Computed values

compound  symmetry  system  measured  functional  remark  volume [Å³ per atom]
cubic Ba2MgIrO6  Fm-3m, no. 225  -  -  DFT (PBE)  not the ground state  13.7
trigonal Zn2SeTe  P3m1, no. 156  -  -  DFT-LDA  -  24.0
orthorhombic HfSn3O8  Pmmm, no. 47  +3% biaxial strain in the (010) plane  -  PET-OMat-S (machine-learned potential)  -  13.3
AlB2-type HfB2  -  -  volume = 9.90 Å³/atom (diffraction)  PET-OMat-S (machine-learned potential)  -  10.0
Cd2SeTe  R3m  -2% biaxial strain in the (0001) plane  -  revPBE+D3(BJ)  -  30.6
rhombohedral Ru2CoPdSi8  R3m, no. 160  -  -  DFT (PBEsol)  -  14.4
Zn2SSe  P3m1  +2% biaxial strain in the (0001) plane  -  MACE-MPA-0 (machine-learned potential)  -  22.6
1T-TiSe2  P-3m1, no. 164  at 2 GPa  TiSe2 (P-3m1) at ambient pressure: volume = 21.60 Å³/atom (diffraction)  PBE+D3(BJ)  -  19.7
trigonal In2Al4N5P  P3m1, no. 156  -1% biaxial strain in the (0001) plane  -  DFT (PBEsol)  -  13.3
orthorhombic WRuIrCo  Pmmm, no. 47  -0.75% uniaxial strain along [100]  -  optB88-vdW  -  13.6
cubic C  Fd-3m, no. 227  -  volume = 5.67 Å³/atom (323 K, diffraction)  optB88-vdW  -  5.7
tetragonal CdZnSe2  P-4m2, no. 115  -  -  DFT (PBEsol)  -  25.0